NaFeO₆Cl [P312] by MACE-MPA-0+D3(BJ) (machine-learned potential) (remark: doubtful: it relaxed to a cell whose proportions differ from the given one's by over 8%) → mean atomic volume 11.8 Å3/atom
Heusler LaAg₂In by hybrid DFT (HSE06) → mean atomic volume 23.6 Å3/atom; vs observed: volume = 22.90 Å³/atom (diffraction)
Cu₂HgGeS₂Te₂ [Fmm2] by HISS → mean atomic volume 24.1 Å3/atom
orthorhombic SiS₂ by r2SCAN+D3(BJ) → mean atomic volume 24.1 Å3/atom; vs observed: volume = 24.96 Å³/atom (diffraction)
CaHfO₃ [R3̄c] by hybrid DFT (HSE06) → mean atomic volume 12.8 Å3/atom
V₄C₂AsSe [P6̄m2] by r2SCAN+SOC → mean atomic volume 12.0 Å3/atom
Ti₂VNi [P4/mmm] by rVV10 → mean atomic volume 14.5 Å3/atom
Sr₂ZnCd₃Pb₂Si₂ [C2] by HISS → mean atomic volume 25.4 Å3/atom
In₄Se₃S [Pm] by r2SCAN+D3(BJ) → mean atomic volume 28.9 Å3/atom
YIrNiP2 [I-4m2] by DFT-PBEsol → mean atomic volume 14.7 Å3/atom
zinc-blende SiGe [F4̄3m], -1.2% (110) biaxial strain by PET-MAD-S 1.6 (machine-learned potential) → mean atomic volume 21.0 Å3/atom
AlBN2 [Pmn21], +1% biaxial strain in the (100) plane by PET-OMAD-S (machine-learned potential) → mean atomic volume 8.1 Å3/atom